{"formula": "magnesium metasilicate post-perovskite", "sg": "Cmcm", "case": "Ti-on-Mg substitution, on 1 of 10 sublattice sites", "lab value": "undoped MgSiO3 (enstatite, Pbca): band gap = 8.8 eV (300 K, normal-incidence specular reflectance)", "xc": "r2SCAN+rVV10", "computed largest eigenvalue gap in the neighborhood of the Fermi level [eV]": 4.032, "computed gap between the highest occupied and lowest unoccupied levels [eV]": 1.281}
{"formula": "CuSiO3", "sg": "Pmma", "case": "Al substituting for Si, 8.33% Al", "lab value": "undoped CuSiO3 (dehydrated dioptase, R-3): band gap = 3.52 eV (powder, 300 K, UV-VIS reflectance)", "xc": "HSE06", "remark": "not the ground state", "computed largest eigenvalue gap in the neighborhood of the Fermi level [eV]": 3.099, "computed gap between the highest occupied and lowest unoccupied levels [eV]": 0.183, "total spin magnetic moment of the cell [μ_B]": 11, "largest single-site spin moment (m_max) [μ_B]": 0.777}
{"formula": "Y₃ScAg₂(101) surface", "sg": "P4/mmm", "case": "film thickness 13.6 Å", "xc": "PET-MAD-S 1.6 (machine-learned potential)", "surface formation energy [J/m²]": 1.2}
{"formula": "V5GaAl2", "case": "(100) film, about 9 Å thick ({110} on the underlying tetragonal axes), with In for the outermost Al", "xc": "r2SCAN", "average DOS within approximately ±0.2 eV of the Fermi level [states/eV per atom]": 0.788}